Crystal; Symmetry; Case; Theory; Remark; Result; observed
BaSnF6; Fm-3m; (001) surface, 4.5 Å film; HSE06 hybrid DFT; -; computed smallest valence-to-conduction band gap at the same k-point 7.729 eV; -
Rb2LiVO4; #36; v_Rb (q = 0) (7-fold site), cell size N_atoms = 32; LDA+U; -; "total spin magnetic moment of the cell 1.002 μ_B; largest on-site spin moment 0.103 μ_B"; -
Nb3Si2; #127; (101) surface plane, film thickness 9.3 Å; SevenNet-l3i5 (machine-learned potential); -; γ_surf 2.56 J/m2; -
delafossite copper gallium oxide; #166; (10-10) surface plane, film thickness 5.1 Å; HSE06 hybrid DFT; doubtful: the gap is so narrow that the bands may be crossed or inverted; computed band gap 0.12 eV; bulk CuGaO2 (R-3m): band gap 2.55 eV (powder, optical absorption)
Zr4V4RuNi3; Amm2; neutral H interstitial, 36-atom cell; HISS; -; density of states within about 0.4 eV of the Fermi energy 0.676 states/eV per atom; -
CaAu2SiSe4; #23; -; PET-OMat-S+D3(BJ) (machine-learned potential); -; enthalpy of formation -0.62 eV/atom; -
Ag2HfCl6; -; V_Cl (q = 0) in a sheet, cell size N_atoms = 36; HSE12; -; VBM depth below vacuum 5.75 eV; -
YNi4P2; P42/mnm; (001) surface, 5.3 Å film; PBEsol+DMFT; -; "largest paramagnetic-state d-shell local moment at long times 0.118 μ_B; largest instantaneous d-shell magnetic moment 1.012 μ_B; effective mass enhancement 1.445"; -
Li2MnTeO6; #5; (100) surface plane, film thickness 9.5 Å; r2SCAN meta-GGA; -; net magnetic moment μ 0.30 μ_B/atom; -
KGeNO; Pca21; (100) surface, 8.6 Å film; r2SCAN meta-GGA; -; computed smallest valence-to-conduction band gap at the same k-point 2.696 eV; -
Zr4AlC3; P63/mmc; neutral C interstitial, 48-atom cell, from the pure elements; r2SCAN meta-GGA; -; formation energy 0.34 eV; -
La2InGe; #38; (010) surface plane, film thickness 6.9 Å; HSE06 hybrid DFT; doubtful: the cell's symmetry or starting geometry may have kept it from a lower structure; work function φ 3.23 eV; -
LaFeCoB2; I-4m2; (100) surface, 7.3 Å film; HSE06 hybrid DFT; -; computed band gap 0.00 eV; -
TiAlBr2Cl4; #2; -; r²SCAN-L; -; net magnetic moment μ 0.12 μ_B/atom; -
YLuSc2O6; R3; neutral Sc vacancy (site 2 of 2), 40-atom cell, from the pure elements; DFT (PBEsol); -; formation energy 13.66 eV; -
Sc4SbTe3; #139; (100) surface plane, film thickness 11.6 Å; r2SCAN meta-GGA; -; work function φ 3.47 eV; -